DFT results

| Crystal | Space group | System | measured | Functional | Remark | Result |
|---|---|---|---|---|---|---|
| ZrV2Ga4 | I4/mmm | - | - | DFT (r2SCAN) | - | volume 16 Å³ per atom |
| CN\|Si6\|H at −3% strain with 11×10¹² electrons per cm² | - | - | - | LDA (charged gate) | - | electric-field-induced band gap shift -60 meV; gate voltage -3.01 V; capacitance-equivalent thickness t_CET 1.81 nm |
| trigonal dysprosium aluminum silicide DyAl2Si2 | P-3m1 | - | volume = 19.93 Å³/atom (diffraction) | DFT (r2SCAN) | - | volume 20 Å³ per atom |
| cubic ReO3 | - | - | density = 7.43 g/cm³ | DFT (r2SCAN) | - | crystallographic density Dx 7.40 g/cm³; crystal binding energy relative to isolated atoms 5.78 eV atom⁻¹; total DOS at the Fermi energy 0.21 per eV per atom |
| tetragonal La2MgNi2 intermetallic | P4/mbm | (201) surface plane, nonmagnetic calculation | - | DFT (r2SCAN) | - | E_surf 0.9 J m-2 |
| tetragonal strontium copper phosphide SrCu2P2 | I4/mmm | - | - | DFT (r2SCAN) | - | magnetic moment 0.0 Bohr magnetons per atom |
| orthorhombic ReIr intermetallic | Pmma | (011) surface plane | - | DFT-PBE | - | vacuum work function 5.0 eV |
| hexagonal barium tantalum oxide Ba4Ta2O9 | P-6 | - | - | hybrid DFT (HSE06) | - | theoretical band-gap energy 4.8 eV |
| triclinic sodium iron oxide NaFe2O4 | P-1 | - | - | r2SCAN+U | - | largest atomic magnetic moment 3.99 μ_B; net magnetization 0.00 T; energy change from FM to the most stable non-FM ordering -65.4 meV per magnetic atom |
| tetragonal thorium gallium arsenide Th2GaAs | P4/mmm | (001) surface plane | - | DFT (r2SCAN) | - | E_ads(N) with this run's functional -1.44 eV |
| Sn impurity in Al38Ga8B2N48 strained by −1.5% | - | - | - | HSE (32% exact exchange) | - | mixing energy with respect to the strain-free binaries 104 meV per cation |
| orthorhombic terbium nickel silicide TbNiSi2 | Cmcm | (100) surface plane, nonmagnetic calculation | - | DFT (r2SCAN) | - | vacuum work function 4.2 eV |
| Gd2Pt6Cu2B | Amm2 | - | - | DFT (r2SCAN) | the magnetic order is undecided | magnetic moment 1.3 Bohr magnetons per atom |
| CsAuF6 | R-3m | - | - | DFT (r2SCAN) | - | theoretical Eg^dir 2.95 eV |
| monoclinic actinium copper selenide AcCuSe2 | P21/c | - | - | DFT (r2SCAN) | - | volume 25 Å³ per atom |
| tetragonal vanadium rhenium silicide VRe2Si2 | P4/mmm | - | - | DFT (r2SCAN) | - | volume 13 Å³ per atom |